Computed values

At the SevenNet-0 (machine-learned potential) level, VTi2HfO8 (#8) shows a volume per atom of 12.9 Å^3/atom. Experimentally, Al2O3 (amorphous) has an electron affinity of 3 eV. At the r²SCAN level, the (100) aluminum(III) oxide surface (#60) (14.2 Å slab) shows an electron affinity of 1.68 eV. According to GGA-PBEsol, a Na dopant on a Mg site (Na_Mg) (site 2 of 2) in ordered Mg0.75Cd0.25F2 (#63) (1-in-6 replacement) (remark: doubtful) has a M_tot per cell of 0.124 Bohr magnetons and a largest atomic spin magnetic moment of 0.066 Bohr magnetons. According to PBEsol+D3(BJ), the (11-20) ordered CaSe0.5Te0.5 surface (#166) (8.7 Å slab) has an ionization potential of 4.53 eV. According to GGA-PBEsol, a slab model of the (110) surface of TlAs (approximately 9 Å thick) has a computed energy band gap of 0.26 eV. According to GGA-PBEsol, a Sc dopant on a Zr site (Sc_Zr) (site 2 of 2) in MoZr3C4 (#12) (16.7% Sc-doped) has a lattice parameter a of 10.70 Å, a length of lattice vector b of 3.225 Å, a c-axis length of 5.587 Å, a doped-site bond distance d_avg, averaged over the 6 nearest neighbours of 2.287 Å and a per-atom volume change ΔV/V_0 of -0.815 %. At the PBE+D3(BJ) level, an ultrathin sheet of ordered InTe0.25Se0.25S0.5 (#8) (2-layer slab) shows an average distance from each atom to its closest neighbor of 2.597 Å, a thickness t measured between outermost atomic centres of 14.09 Å and an average layer-to-layer distance of 8.454 Å. At the DFT-LDA level, Cd substituting for In (next to 1 In and 3 Te) in In3GaTe2Se2 (P3m1) (1 in 12) (remark: doubtful: it includes the strain energy of another functional's geometry) shows a substitutional energy of 0.63 eV. At the PET-MAD-S 1.6 (machine-learned potential) level, ordered Hf0.5Zr0.5WO4 (#21) shows a volume per atom of 12.8 Å^3/atom. At the GGA-PBE level, a neutral Al-site vacancy (V_Al) in B2 ruthenium monoaluminide (32-atom cell, Al-rich growth conditions) (remark: doubtful: it includes the strain energy of another functional's geometry) shows an E_form of 4.15 eV. According to GGA-PBEsol, the (001) rutile tin(IV) oxide surface (8.0 Å slab) has an E_surf of 2.07 J/m^2. At the DFT-LDA level, a sheet of Ga3Se2S (Cm) (2 layers) (remark: doubtful) shows an ionization potential of 5.83 eV. According to PET-OMat-S (machine-learned potential), ordered Hf0.875Zr0.125C (#123) has a C44 of 151.4 GPa and a polycrystalline Poisson's ratio ν (Hill average) of 0.211. According to HSE03, the (010) PdPtTe4 surface (#14) (9.9 Å slab) has a work function of 4.63 eV. At the HSE06@PBE level, a neutral O-site vacancy (V_O) in Ge2N2O (#36) (30-atom simulation cell) shows a computed largest energy gap near the Fermi level of 3.882 eV and a computed electronic gap between occupied and empty levels of 3.882 eV. According to rVV10, Ge2ScGaTe5 (#156) has a formation energy of -0.41 eV per atom. As measured, SiO2 (P42/mnm) has a volume of 7.77 Å³/atom (diffraction). At the BKS (force field) level, stishovite (silicon(IV) oxide) (#136) shows a volume per atom of 7.6 Å^3/atom. At the GGA-PBEsol level, ScLuGa2O6 (#8) shows a mixing energy relative to GaLuO3 and GaScO3 in the Cm structure of -12.23 meV atom⁻¹. At the DFT-LDA level, a neutral W-on-Pb antisite (W_Pb) in lead tungsten oxide (#15) (24-atom cell, μ_i = μ_i(pure element)) (remark: doubtful) shows an E_form of 3.94 eV. At the r2SCAN+rVV10 level, ordered PbHf0.5Ti0.5O3 (#123) (remark: doubtful: it includes the strain energy of another functional's geometry) shows a formation energy of -2.75 eV per atom. According to SevenNet-l3i5+D3(BJ) (machine-learned potential), Hf2PS2Cl (#6) has a lowest zone-centre optic mode frequency (negative when imaginary) of 68.89 cm⁻¹. At the GGA-PBE level, a neutral Pd-site vacancy (V_Pd) in iron palladium (#166) (32-atom cell, Fe-rich growth conditions) shows an E_form of 1.80 eV. At the DFT-LDA level, the (11-20) AlIn2P2As surface (#156) (4.2 Å slab) shows a computed energy band gap of 1.84 eV. According to r²SCAN, Sn5Ba (#191) has a near-Fermi-level density of states (DOS, window half-width ≈ 0.4 eV) of 0.461 states/eV per atom. At the PBE+D3(BJ) level, an ultrathin sheet of Ga2In4Se5S (#8) (1L) shows an electron band mass of 0.19 m₀. Measurements on undoped YPO4 (I41/amd) find an optical gap of 8.55 eV (powder, 7 K, exciton peak in VUV luminescence excitation spectrum). At the HSE06@PBE level, a neutral P-site vacancy (V_P) in xenotime yttrium(III) phosphate (#141) (36-atom simulation cell) shows a computed largest energy gap near the Fermi level of 3.169 eV, a computed electronic gap between occupied and empty levels of 1.818 eV, a M_tot per cell of 5 Bohr magnetons and a largest atomic spin magnetic moment of 0.814 Bohr magnetons. At the r2SCAN+rVV10 level, an ultrathin sheet of ordered Hf0.5Zr0.5NCl (#160) (3-layer slab) shows a computed lowest direct bandgap of 2.583 eV. At the GGA-PBE level, the (10-10) NiPdSi surface (#189) (15.9 Å slab) shows a computed energy band gap of 0.00 eV. Measurements on Ta (Im-3m) find a mean surface energy of 2.5 J/m² (at the melting point). At the DFT-LDA level, the (111) body-centered cubic elemental tantalum surface (6.7 Å slab) shows an E_surf of 3.10 J/m^2. At the GGA-PBEsol level, the (11-20) NiPtCo surface (#156) (3.9 Å slab) shows a near-Fermi-level density of states (DOS, window half-width ≈ 0.2 eV) of 1.387 states/eV per atom, a spin polarization near E_F of -67.07 % and a largest atomic spin magnetic moment of 2.049 Bohr magnetons. At the DFT-LDA level, a neutral Li vacancy in LiF (Fm-3m) (32-atom cell) shows a M_tot per cell of 0.991 Bohr magnetons and a largest atomic spin magnetic moment of 0.089 Bohr magnetons. At the GGA-PBE level, the (10-10) Ti2ZrN3 surface (#164) (10.6 Å slab) shows a work function of 3.96 eV.